formula & space group & system & theory & remark & result & experiment \\
\hline
LiMg4B3N6 & Im-3m & - & DFT (PBEsol) & - & electron effective mass 0.29 m_e & - \\
hcp terbium(0001) surface & - & slab thickness = 5.8 Å & DFT (PBEsol) & not the ground state; doubtful: the run may have ended in a false, metastable or unconverged electronic or spin state & electron work function 3.58 eV & Tb (P63/mmc): work function = 3.1 eV \\
ordered ZrGe0.5Si1.5 & C2/m & - & DFT (PBE) & - & electronic DOS in a window of about ±0.4 eV centered on the Fermi energy 0.265 states/eV per atom & - \\
MoPb2(0001) surface & P6222 & slab thickness = 10.1 Å & PW91 & - & calculated energy band gap 0.00 eV & - \\
MgCr2O4 (magnesium chromite) & Fd-3m & neutral Mg antisite on the Cr site, 28 atoms per supercell & DFT (PBE) & not the ground state & total spin moment per cell 20 μB; maximum local spin moment 2.389 μB & - \\
Sr2ZrTiO6 & P4/mmm & - & MACE-MPA-0 (machine-learned potential) & - & enthalpy of formation -3.31 eV/atom & - \\
L12 Fe3Ni(111) surface & Pm-3m & slab thickness = 6.0 Å & DFT-LDA & - & net magnetization 1.96 μB per atom & - \\
SnSi5Ge6 & Pmm2 & substitutional P impurity at the Ge site (site 4 of 4), on 1 of 12 sublattice sites & DFT (PBEsol) & - & calculated ε(lowest unoccupied) − ε(highest occupied) 0.000 eV & - \\
In2GaAlN4 & I-4 & substitutional Hg impurity at the Ga site, on 1 of 4 sublattice sites & DFT (PBE) & - & cell length a 4.796 angstrom; c lattice constant 9.559 angstrom; average bond length at the dopant site (4 nearest neighbors) 2.258 angstrom; volume change per atom 2.623 % & - \\
Al2Cu(100) surface & C2/m & slab thickness = 8.0 Å & DFT-LDA & - & electron work function 4.27 eV & - \\
2H-tungsten diselenide & P63/mmc & neutral vacancy on the W sublattice, 24-atom simulation cell, +2.4% equibiaxial strain parallel to (0001) & PBE+D3(BJ) & doubtful: the moment doesn't fit the electron count, so bands are partly filled on this k-mesh & total spin moment per cell 1.495 μB; maximum local spin moment 0.233 μB & - \\
HfTaNb2N4(11-20) surface & P3m1 & slab thickness = 7.5 Å & DFT (PBEsol) & - & electronic DOS in a window of about ±0.2 eV centered on the Fermi energy 0.614 states/eV per atom & - \\
PtSn4(110) surface & Ccce & slab thickness = 8.5 Å & PW91 & doubtful: it includes the strain energy of another functional's geometry & surface energy γ 0.51 J m-2 & - \\
Nb2WMoS8 & Pmm2 & - & DFT-LDA & - & electronic DOS in a window of about ±0.4 eV centered on the Fermi energy 0.381 states/eV per atom & - \\
WZ aluminum arsenide & - & - & r2SCAN+D3(BJ)-ATM & - & atomic volume 22.6 Å3/atom & AlAs (F-43m): volume = 22.67 Å³/atom (diffraction) \\
AgCuO2 & C2/m & (010) surface, 7.1 Å film & DFT (PBE) & - & electron work function 5.07 eV & - \\